Computed values

vdW-DF2 predicts that AlCuBe$_4$ (space group F-43m) ((110) in-plane biaxial strain of -3%) has a theoretical bandgap of 0.00 eV.

Measurements on unstrained Si (diamond cubic, Fd-3m) find a highest zone-centre phonon of 520 cm⁻¹ (single crystal, micro-Raman). DFT (PBEsol) predicts that silicon-XII ((0001) in-plane biaxial strain of -0.5%) (remark: without LO-TO splitting) has a highest Γ-point phonon frequency of 488 cm⁻¹.

DFT (PBE) gives AgCoO$_2$ (silver cobalt oxide) (space group R-3m) (under uniaxial strain of +1.5% in the [0001] direction) an E(ε) − E(0) of 2.051 meV per atom and a σ (uniaxial, tension positive) of 3.768 GPa.

optB88-vdW gives ordered Sc$_{0.625}$Al$_{0.375}$N (space group P2/m) (remark: doubtful: it includes the strain energy of another functional's geometry) a ΔH$_f$ of -1.86 eV atom⁻¹.

As measured, Ni (Fm-3m) has a density of 8906 kg/m³ (293 K) and a = 3.52 Å. DFT (PBEsol) predicts that Ni (nickel) (space group Fm-3m) has a volumetric mass density of 9.395 g/cm3, a nearest-neighbor distance averaged over all atoms of 2.448 Å, a cell length a of 3.462 Å and a Ni-site bond length averaged over the 12 nearest neighbours of 2.448 Å.

optB86b-vdW predicts that MoW$_2$NbS$_8$ (space group Pmm2) has a mean density of states in a window of roughly ±0.4 eV centred on E$_F$ of 0.234 states/eV per atom.

DFT (r2SCAN) gives TlGeI$_3$ (space group R3m) (uniaxially strained by +1.6% along [0001], zero transverse strain) a nearest-neighbor distance averaged over all atoms of 2.888 Å, a minimum first-shell distance around Ge of 2.747 Å and a maximum first-shell Ge–neighbour separation r$_{max}$ of 3.371 Å.

DFT (PBEsol) predicts that InGa2AlO6 (space group R3) (remark: doubtful: it includes the strain energy of another functional's geometry) has a ΔH$_f$ of -2.11 eV atom⁻¹.